First-principles data

Q: What does GGA-PBE give for W2MoSi6 [C222] (+1% (001) biaxial strain, out-of-plane dimension fixed)?
A: The E(ε) − E(0) is 3.952 meV/atom and the mean biaxial stress (tension positive) is 4.636 GPa.

Q: What does PBEsol+D3(BJ) give for wurtzite InP?
A: The single-crystal elastic constant C33 is 134.3 GPa, the single-crystal elastic constant C44 is 25.99 GPa, the ν_VRH is 0.302, the Vickers hardness (empirical model) is 4.770 GPa, the longitudinal wave velocity of the polycrystalline aggregate is 4.812 km/s and the polycrystalline transverse sound velocity is 2.562 km/s.
Experimentally, InP (F-43m) has a Poisson's ratio of 0.36, a longitudinal speed of sound of 5.16 km/s and a transverse speed of sound of 3.1 km/s. Experimentally, InP (zincblende, F-43m) has a Knoop hardness of 535 kgf/mm² (300 K).

Q: What does mBJ give for Mg3CdZn2Te6 [Pm]?
A: The electron effective mass m* is 0.20 m0.

Task: estimate the HSE06@PBE result for BCT-ZnO.
Answer: calculated minimum vertical band gap 2.562 eV
In the lab, ZnO (P63mc) shows a band gap of 3.2 eV (bulk).

Q: What does r²SCAN give for HfTiNb2C2N2 [P3m1] (uniaxial strain ε = +2% along [11-20])?
A: The cell volume per atom is 11.1 Å^3/atom.

Q: What does GGA-PBE give for V2O5 [I4/mmm] (at 10 GPa)?
A: The cell volume per atom is 14.5 Å^3/atom.
In experiments on V2O5 (Pmmn) at ambient pressure, the volume is 12.65 Å³/atom (diffraction).

Task: estimate the LDA result for K3NaMnCl6 [R-3c] (↑↓↑↓ spin stacking of (0001) planes).
Answer: unit cell dimension a 11.55 Å, cell parameter along the c axis 13.44 Å, calculated density 2.616 g/cc and average nearest-neighbor distance ⟨dNN⟩ 2.660 Å
In the lab, K3NaMnCl6 (R-3c) shows a = 12.097, c = 13.956 Å (diffraction).

Task: estimate the GGA-PBEsol result for TlLaMoO5 [P4/nmm] (at 3 GPa).
Answer: unit cell dimension a 5.735 Å, cell parameter along the c axis 7.718 Å, calculated density 6.793 g/cc, average nearest-neighbor distance ⟨dNN⟩ 2.045 Å and mean distance between the thallium site and the 4 closest atoms 2.873 Å

Task: estimate the HSE06@PBE result for SnWO5 [Cc] (uniaxial strain ε = -3% along [010]).
Answer: calculated Eg 3.41 eV

Q: What does PET-OMAD-S (machine-learned potential) give for Li2VNbO6 [R3]?
A: The lowest zone-center optical phonon frequency (negative if imaginary) is 155.8 cm^-1.

Q: What does PET-MAD-S 1.6 (machine-learned potential) give for CuTlSSe [Pmm2]?
A: The cell volume per atom is 23.9 Å^3/atom.

Task: estimate the SevenNet-l3i5 (machine-learned potential) result for Pb6SSe2Te3 [C2] ((100)-plane biaxial strain: +2.4%).
Answer: E(ε) − E(0) 4.410 meV/atom and mean biaxial stress (tension positive) 0.872 GPa

Q: What does HSE give for a free-standing 2D crystal of GaS?
A: The calculated minimum vertical band gap is 3.683 eV.

Task: estimate the LAK result for Au2In [I4/mmm].
Answer: cell volume per atom 21.5 Å^3/atom

Task: estimate the LDA result for MgCu2O3 [P4mm].
Answer: cell volume per atom 11.2 Å^3/atom
When MgCu2O3 (Pmmn) is measured, the volume is 9.94 Å³/atom (diffraction).

Q: What does r2SCAN+D3(BJ) give for NbWS2Se2 [P3m1]?
A: The calculated density is 6.939 g/cc, the average nearest-neighbor distance ⟨dNN⟩ is 2.489 Å, the unit cell dimension a is 3.306 Å, the cell parameter along the c axis is 25.22 Å and the mean distance between the niobium site and the 6 closest atoms is 2.540 Å.

Q: What does GGA-PBEsol give for FeAlO3 [R32] (at 4 GPa) (remark: without LO-TO splitting)?
A: The maximum zone-center phonon frequency (no LO-TO splitting) is 686 cm^-1.

Task: estimate the r²SCAN result for AgCuSe [Cmcm].
Answer: cell volume per atom 20.1 Å^3/atom
Experimentally, AgCuSe (Pmmn) has a volume of 17.57 Å³/atom (diffraction).

Task: estimate the PW91 result for Ta2NbSi6 [C222].
Answer: density of states within about 0.2 eV of the Fermi energy 0.358 states/eV per atom

Task: estimate the LAK result for Sr2RuNbO6 [P4/mmm] (remark: doubtful: it includes the strain energy of another functional's geometry).
Answer: formation energy -2.67 eV per atom

Task: estimate the PET-OMat-S+D3(BJ) (machine-learned potential) result for Si2GeO6 [C222] (+0.8% uniaxial strain along [100]).
Answer: cell volume per atom 14.7 Å^3/atom

Task: estimate the GGA-PBE result for BiMnO3 [R3m] ((11-20)-plane biaxial strain: -3%).
Answer: cell volume per atom 12.5 Å^3/atom

Task: estimate the LAK result for Zn3GeO4 [R3m] (+1.5% biaxial strain in the (0001) plane, other dimensions held).
Answer: calculated Eg 0.76 eV

Q: What does r²SCAN give for TaNb2CP2 [Cm]?
A: The density of states within about 0.2 eV of the Fermi energy is 0.599 states/eV per atom.